Computed values

crystal	space group	case	functional	remark	result	experiment
Sn2SI2	C2/m	-	r²SCAN+rVV10	-	mean atomic volume 38 Å³/atom	Sn2SI2 (Pnma): volume 32.63 Å³/atom (diffraction)
RbNaO	P4/nmm	-	DFT-r2SCAN	-	net magnetization 0.0 μ_B/atom	-
Zr₃Te₄	P2/m	-	r²SCAN+D4	-	formation energy per atom -1.0 eV per atom	-
ScAlSi	Cmcm	-	DFT-PBEsol	-	PBEsol (∂P/∂T)_V at 300 K 3.36 MPa/K	-
Ir₃Pb₇	Im3̄m	-	DFT-r2SCAN	-	mean atomic volume 24 Å³/atom	-
LiTiN₃	C2/m	element: N	r²SCAN, with a core hole	-	mean N 1s BE (with core hole) 397.36 eV; ΔE_B of N 1s (max − min over sites) 7.52 eV	-
Y3Os2Ge3	Cmcm	-	DFT-r2SCAN	-	D_calc 8.95 g/cm^3; energy relative to competing phases 10 meV/atom; cohesive energy 5.75 eV per atom; DOS at E_F 0.36 per eV per atom	-
InTeI	P6₃mc	-	r²SCAN+rVV10	-	net magnetization 0.0 μ_B/atom	-
BaPt₂P₂	P4/mmm	-	DFT-r2SCAN	-	formation energy per atom -0.9 eV per atom	-
BaOsN	P4/mmm	-	r²SCAN+D3	the magnetic order is undecided	maximum local moment m_max 0.26 μB; volume magnetization μ_0M 0.00 T; abs((N_↑ − N_↓)/(N_↑ + N_↓)) at E_F 0.0 %; energy of the lowest non-ferromagnetic order relative to the ferromagnetic state -2 meV per magnetic atom	-
LiSrH₂Br	P4mm	-	DFT-r2SCAN	-	D_calc 3.01 g/cm^3; energy relative to competing phases 77 meV/atom; cohesive energy 2.95 eV per atom	-
KNaCl₂	I4₁/amd	-	DFT-HSE06	-	calculated energy gap 6.5 eV	-